{"compound": "trigonal PtAu3Bi2Sn2", "space_group": "P3m1, trigonal", "method": "PBE", "cell volume per atom [Å³/atom]": 24.6}
{"compound": "tetragonal CoPdPt2Ge2Si2", "space_group": "I4mm, tetragonal", "system": "ε_biax = +1% in the (001) plane", "method": "PBEsol", "cell volume per atom [Å³/atom]": 14.3}
{"compound": "rocksalt sodium bromide", "system": "ε_biax = +2.4% in the (001) plane", "method": "PET-OMat-S+D3(BJ) (machine-learned potential)", "cell volume per atom [Å³/atom]": 26.7, "measured": "unstrained NaBr (Fm-3m): volume 26.65 Å³/atom (305 K, diffraction)"}
{"compound": "Na3As-type trisodium antimonide", "system": "ε_biax = -1.5% in the (0001) plane", "method": "PBEsol", "cell volume per atom [Å³/atom]": 28.0, "measured": "unstrained Na3Sb (P63/mmc): volume 29.48 Å³/atom (diffraction)"}